cuspidine-type Pr4Ga2O9: calculated and measured properties

Volume: calculated: r²SCAN 15.99 Å³/atom | experiment: 15.62 Å³/atom (295 K, diffraction)